Calculated properties

[DFT-LDA] InFe3O6 (indium iron oxide) (space group R3, No. 146) (remark: doubtful): electron effective mass m* = 3.94 m0
[SevenNet-l3i5 (machine-learned potential)] ordered W0.25Mo0.75 (space group P2/m, No. 10): E_form = 0.0 eV per atom
[DFT-LDA] ordered Sn0.5Si0.5C (space group P6_3mc, No. 186): theoretical E_gap = 1.1 eV
[DFT (PBE)] MnZn3 (space group P4/mmm), -0.8% biaxial strain in the (001) plane: atomic volume = 14 Å³/atom [experiment: unstrained MnZn3 (Pm-3m): volume 14.38 Å³/atom (diffraction)]
[DFT (PBE)] wurtzite BeTe (space group P63mc), -1.2% biaxial strain in the (0001) plane: strain along the (0001) plane normal = 0.383 %
[DFT (r2SCAN)] TiHf2GeO8 (space group Cm, No. 8): E_form = -3.1 eV per atom
[DFT (r2SCAN)] HfW2TiO8 (hafnium tungsten titanium oxide) (space group Cmmm, No. 65), ε_[001] = +1%, uniaxial: largest Hf–ligand distance in the first coordination shell = 2.138 Å, mean transverse normal strain = -0.303 %
[DFT (PBEsol)] AlIn6P5As2 (space group R3m, No. 160), (0001) in-plane biaxial strain of -1.5%: theoretical E_gap = 0.3 eV
[DFT (PBEsol)] Hg3SeTe2 (space group P3m1, No. 156), ε_[0001] = -2.4%, uniaxial: energy difference ΔE with respect to the unstrained lattice = 3.369 meV atom⁻¹, uniaxial normal stress (compression negative) = -1.301 GPa
[PET-OMAD-S (machine-learned potential)] CGeSi14 (space group P-42m, No. 111): elastic tensor component C44 = 67.03 GPa, VRH Poisson's ratio = 0.257, Vickers hardness (empirical model) = 8.453 GPa, polycrystalline P-wave velocity = 8.019 km s⁻¹, transverse elastic wave velocity in the polycrystal = 4.589 km s⁻¹, Debye temperature from elastic constants = 572.3 K
[HSE06@PBE] ordered Mg0.5Cd0.5Cl2, sheet, +2% in-plane uniaxial strain perpendicular to the shortest lattice vector, other dimensions fixed: ionisation energy = 9.0 eV
[DFT (PBEsol)] Ti2CO2 (space group I-4m2, No. 119), ε_[100] = +1%, uniaxial: min. optical phonon freq. at Γ (imag. as negative) = 162.9 cm⁻¹
[GW (G₀W₀@PBE)] luzonite Ga3AlAs4 (space group P-43m), at 4 GPa: theoretical direct band gap = 1.707 eV [experiment: Ga0.75Al0.25As (alloy, F-43m): band gap 1.81 eV (film, 300 K, direct, reflectivity)]
[DFT (PBEsol)] TaZrRuN3 (tantalum zirconium ruthenium nitride) (space group P-6, No. 174): near-Fermi-level density of states (DOS, window half-width ≈ 0.2 eV) = 0.593 states/eV per atom
[GLLB-SC] VMgAsO6 (space group Cm, No. 8), 1.5 GPa: harmonic mean of the directional hole effective masses = 2.638 m0
[DFT (PBE)] Si (space group I4/mmm, No. 139): atomic volume = 15 Å³/atom [experiment: Si (Fd-3m): volume 20.02 Å³/atom (298 K, diffraction)]